First-principles data

Compound & Symmetry & Case & observed & Theory & Result \\
\hline
CsDyO$_{2}$ & R$\bar{3}$m & - & - & SevenNet-0 (machine-learned potential) & VRH shear modulus G 37.34 GPa; VRH Young's modulus 96.55 GPa; elastic tensor component C$_{11}$ 162.6 GPa; elastic tensor component C$_{12}$ 55.94 GPa; elastic tensor component C$_{13}$ 32.64 GPa; elastic tensor component C$_{33}$ 138.1 GPa \\
Pb$_{2}$SnC$_{2}$ & Imm2 & - & - & r2SCAN+rVV10 & calculated density 8.724 g/cm³; average nearest-neighbor distance 2.221 angstrom; unit-cell edge length a 3.054 angstrom; b 3.555 angstrom; lattice parameter c 39.07 angstrom; first-shell ⟨d⟩ at the Pb site 2.619 angstrom \\
silver fluoride & - & ultrathin sheet, in-plane ε$_{xx}$ = ε$_{yy}$ = +2% & - & LDA & workfunction 7.61 eV \\
NbPt3S8 & P-3m1 & - & - & rev-vdW-DF2 & V/N 18.8 A^3/atom \\
ScNi$_{2}$ & Fd$\bar{3}$m & uniaxial strain ε = +2% along [001] & unstrained ScNi2 (Fd-3m): volume = 13.72 Å³/atom (diffraction) & PBEsol & V/N 13.3 A^3/atom \\
ordered Hf$_{0.75}$Zr$_{0.25}$N & Pm$\bar{3}$m & - & - & PBEsol & bulk modulus K 288 GPa \\
Cd3Zn5S4Se4 & P3m1 & - & - & MACE-MPA-0 (machine-learned potential) & enthalpy of formation -0.68 eV/atom \\
manganese silicon nitride & P6$_{3}$/mmc & keeping the MnCN$_{2}$ lattice & - & r²SCAN & average nearest-neighbor distance 1.739 angstrom; average distance from the Si site to its 2 nearest neighbors 1.626 angstrom \\
InAl$_{4}$N$_{2}$P$_{3}$ & R3m & +2% biaxial strain in (0001), no Poisson relaxation & - & PBEsol & strain energy per atom 9.523 meV atom⁻¹; direction-averaged in-plane stress σ$_{ip}$ (positive for tension) 4.335 GPa \\
RuGa & Immm & - & - & r²SCAN & bulk modulus K 202 GPa \\
N-Nb2O5 & C2/m & +1% biaxial strain in the (001) plane & - & CHGNet 0.3.0 (machine-learned potential) & strain energy per atom 2.817 meV atom⁻¹; direction-averaged in-plane stress σ$_{ip}$ (positive for tension) 3.042 GPa \\
Sr$_{3}$Ga$_{3}$Ge$_{2}$TaO$_{14}$ & P321 & - & - & SCAN & effective mass of electrons 0.44 m₀ \\
TiCrAs$_{2}$ & Pmc2$_{1}$ & - & - & WC & magnetization M 0.56 μB/atom \\
CeGa & Pm$\bar{3}$m & - & - & PET-OMat-S (machine-learned potential) & total-energy difference E − E_Cmcm 9.11 meV atom⁻¹ \\
HfZrPdS$_{6}$ & P1 & - & - & HSE06+D3 & theoretical bandgap 1.57 eV \\
MnCo$_{7}$ & Fm$\bar{3}$m & (001) biaxial strain, ε = +2% & - & LDA & density of states N(E) averaged over approximately E$_{F}$ ± 0.2 eV 1.838 states/eV per atom; spin polarization ratio near the Fermi energy 15.11 %; largest atomic spin magnetic moment 1.393 μB \\